When Ni2AsSb (P-6m2) (at 8 GPa) is calculated with optB88-vdW, the volume is 15.6 Å³/atom.
When WMoS₃Se (P3m1) (biaxially strained by +1.2% in the (0001) plane) is calculated with r2SCAN+D3(BJ), the volume is 18.9 Å³/atom.
We ran PET-OMAD-S (machine-learned potential) on GeSi2C2Sn (P3m1) and found that its volume is 15.3 Å³/atom.
In the lab, CdTe (F-43m) shows a volume of 34.01 Å³/atom (diffraction). We ran r²SCAN on wurtzite CdTe (P63mc) and found that its volume is 35.0 Å³/atom.
When Ir₂WTiO₈ (Pm) is calculated with revTPSS, the volume is 11.0 Å³/atom.
When V₂WMoS₈ (Pmm2) (biaxially strained by -1.6% in the (010) plane) is calculated with PBE+D3(BJ), the volume is 16.4 Å³/atom.
When AsCl₅ (P2₁/c) is calculated with r2SCAN+D3(BJ), the volume is 29.1 Å³/atom.
When In2GaAlN4 (P3m1) is calculated with PBE, the volume is 13.6 Å³/atom.
We ran PBE+D3(BJ) on CdSnO₂ (P4mm) and found that its volume is 17.1 Å³/atom.
We ran PBE+D3(BJ) on Ta₄MoS₈ (P3̄m1) (uniaxial [0001] strain of +1.5%) and found that its volume is 17.4 Å³/atom.
Experiment gives unstrained CoSi2 (Fm-3m) a volume of 12.87 Å³/atom (diffraction). When CaF2-type CoSi₂ (biaxially strained by +2.4% in the (001) plane) is calculated with CHGNet 0.3.0 (machine-learned potential), the volume is 13.0 Å³/atom.
We ran PET-OMAD-S+D3(BJ) (machine-learned potential) on InGaPSb (P3m1) (at 6 GPa) and found that its volume is 24.0 Å³/atom.
When CuAu-ordered Ga₀.₅Al₀.₅As is calculated with WC, the volume is 23.0 Å³/atom.
We ran PBE on Zr₂CSi (Pmmn) and found that its volume is 16.3 Å³/atom.
We ran PBE on TaVMoC₂ (R3m) (uniaxial [11̄00] strain of +4.5%) and found that its volume is 11.8 Å³/atom.
When La₃Al₃N₂O₆ (Cm) (uniaxial [001] strain of +1.2%) is calculated with PET-OMat-S (machine-learned potential), the volume is 15.4 Å³/atom.
We ran PET-OMAD-S (machine-learned potential) on NbWO₅ (I4mm) (under 8 GPa pressure) and found that its volume is 17.1 Å³/atom.
When MgHf₂O₅ (Cmcm) (under 7.5 GPa pressure) is calculated with PBEsol, the volume is 12.5 Å³/atom.
When GeTi₃O₈ (P312) (uniaxial [0001] strain of -4.5%) is calculated with LDA, the volume is 22.7 Å³/atom.
We ran PBEsol on Cd2SO (P4/mmm) (-0.5% biaxial strain in the (110) plane) and found that its volume is 16.3 Å³/atom.
We ran r2SCAN+rVV10 on Ti3Mo3Cu7 (R3m) and found that its volume is 13.3 Å³/atom.
We ran r²SCAN on Pd₃Ag₃Sn₂ (Pmm2) (biaxially strained by -0.8% in the (100) plane) and found that its volume is 17.1 Å³/atom.
We ran PBE on Ni2TaSi (P4mm) and found that its volume is 12.9 Å³/atom.
When Sn₂Si₃CGe₄ (Imm2) (biaxially strained by +2% in the (001) plane) is calculated with vdW-DF, the volume is 24.3 Å³/atom.